Simulation summary

Compound, Space group, Case, Method, Remark, Result, expt.
NiPtP6, C2/m, (010) surface, DFT-r2SCAN, -, E_surf 0.81 J m⁻², -
Y₂PdGa(101̄) surface, "P2₁/m, monoclinic", -, DFT-r2SCAN, -, WF 3.20 eV, -
CaIr₂Si₂(105) surface, "I4/mmm, tetragonal", -, DFT-r2SCAN, -, E_surf 1.60 J m⁻², -
LiAg₂VO₄(112) surface, "I4̄2m, tetragonal", -, DFT-r2SCAN, -, E_surf 0.54 J m⁻², -
Yb₃Ga₂As₂S₂, "R3̄m, rhombohedral", -, DFT-HSE06, -, computed bandgap energy 0.60 eV, -
Re₂FeNi₁₂Ir₈B₆(111) surface, "Fm3̄m, cubic", -, PET-MAD, -, non-dissociative H₂O adsorption energy for structures optimised and evaluated with a machine-learning interatomic potential -0.74 eV, -
EuCoP, P63/mmc, -, DFT-r2SCAN, -, shear modulus G 45 GPa; Young modulus 115 GPa, -
ZrZnGa2, P42/mmc, (113) surface, DFT-r2SCAN, -, E_surf 1.42 J m⁻², -
Ti₄₈PbSi₁₅, "P6̄m2, hexagonal", -, DFT-r2SCAN, -, volume per atom 15.6 Å3/atom, -
CdIn₂SnN₄, "Pmc2₁, orthorhombic", -, DFT-HSE06, -, computed minimum direct energy gap 0.65 eV; computed E_g^SOC 0.65 eV, -
BiAuO₂, "P1̄, triclinic", -, DFT-r2SCAN, -, ρ 9.58 g/cm³; cohesive energy E_c 3.62 eV atom⁻¹, -
TlCu₁₂Al₁₁Te₁₂S₁₂, "P1, triclinic", -, B3LYP, -, computed E_g^SOC 1.09 eV; ρ 4.54 g/cm³; ΔE vs. competing phases 86 meV per atom, -
Ti₅Sn₃F₃₀, "P1, triclinic", -, r²SCAN+U+rVV10, -, ρ 3.19 g/cm³, -
Sr₃GeSi₂O₉, "C2/c, monoclinic", -, G0W0@r²SCAN, -, computed G₀W₀ quasiparticle band gap 7.35 eV, -
Fe₄CoZn₄, "I4/mmm, tetragonal", -, DFT-r2SCAN, -, magnetization M 1.36 μ_B/atom, -
Ba₈IrV₁₅O₄₀(SeO₃)₈, "Pm, monoclinic", -, DFT-r2SCAN, the magnetic order is undecided, highest magnetic moment on any atom 0.58 μ_B; saturation magnetization 0.02 T, -
alpha-gallium oxide, -, -, r²SCAN+rVV10, -, volume per atom 9.6 Å3/atom, "Ga2O3 (C2/m): volume = 10.44 Å³/atom (273 K, diffraction)"
ScClF₂(001) surface, "Pmmn, orthorhombic", -, "HSE06, as a correction to r²SCAN+rVV10", -, "HSE06-calculated ionization energy (IE) 9.34 eV; EA (HSE06, most stable surface) 3.47 eV", -
BaCu₂Si, "Pmmn, orthorhombic", -, DFT-r2SCAN, -, shear modulus G 26 GPa; Young modulus 68 GPa, -
Ca2NiSi3, Fmmm, -, DFT-PBEsol, -, bulk elastic modulus 76 GPa, -
Hf₂GeTe₂, "Pnma, orthorhombic", -, r²SCAN+D4, -, volume per atom 23.8 Å3/atom, -
Li₂GaAl₃O₄N₂, "Pmc2₁, orthorhombic", -, r²SCAN+rVV10, -, shear modulus G 75 GPa; Young modulus 188 GPa, -
MgHf₆N₃S₆, "P3̄1m, trigonal", -, OFR2, -, computed bandgap energy 0.00 eV, -
Cr4ZrN5, C2/m, -, DFT-r2SCAN, -, formation energy per atom -1.03 eV atom⁻¹, -
Gd3Sc2Al3O12, Ia-3d, -, "PBEsol ΔSCF, scaled to measurement", -, estimated energy of the first Ce³⁺ 4f–5d absorption band 2.71 eV, -
Ba4AgMo5O20, P-1, -, r²SCAN+U, -, Young modulus 55 GPa, -
NbSeS₂, "P1̄, triclinic", -, r²SCAN+rVV10, -, ρ 4.87 g/cm³; ΔE vs. competing phases 35 meV per atom; cohesive energy E_c 4.79 eV atom⁻¹, -
SrAs, "P6̄2m, hexagonal", -, DFT-r2SCAN, -, bulk elastic modulus 43 GPa, -
Sr₂HfTaO₆(010) surface, "P2₁/c, monoclinic", -, DFT-r2SCAN, -, WF 2.76 eV, -
Rb₂Ga₂Se₃, "C2/m, monoclinic", -, r²SCAN+rVV10, -, ρ 4.41 g/cm³; ΔE vs. competing phases 11 meV per atom; cohesive energy E_c 3.33 eV atom⁻¹, -
Ga₃TcN₄, "Pmn2₁, orthorhombic", -, DFT-r2SCAN, -, ρ 6.33 g/cm³; ΔE vs. competing phases 371 meV per atom; cohesive energy E_c 4.38 eV atom⁻¹, -
Fe₈Ga(210) surface, "I4/mmm, tetragonal", -, DFT-r2SCAN, -, E_surf 2.31 J m⁻², -